ordered Co2Ge0.5Sn0.5 (P-6m2, No. 187), under an applied pressure of 7.5 GPa by PET-MAD-S 1.6 (machine-learned potential) → volume 11.8 Å³/atom
C7Si5 (Cm, No. 8) by r²SCAN → volume 9.8 Å³/atom
quartz (silicon dioxide) (P3_221, No. 154) by MS2 → volume 12.7 Å³/atom; vs measured: volume 12.58 Å³/atom (diffraction)
Hg2TeS (R-3m) by DFT-LDA → volume 23.1 Å³/atom
hcp rhodium metal (P6_3/mmc, No. 194), uniaxial [11-20] strain of +2.4% by GGA-PBE → volume 14.2 Å³/atom; vs measured: unstrained Rh (Fm-3m): volume 13.75 Å³/atom (diffraction)
Ge3C (C2/m), +1% biaxial strain in the (010) plane by SevenNet-0 (machine-learned potential) → volume 17.6 Å³/atom
Hf2ZrTiO8 (P-42m), +0.75% biaxial strain in the (001) plane by PET-OMat-S (machine-learned potential) → volume 11.1 Å³/atom
Al2MgCGe (P3m1, No. 156), uniaxial [0001] strain of +1.2% by DFT-LDA → volume 15.1 Å³/atom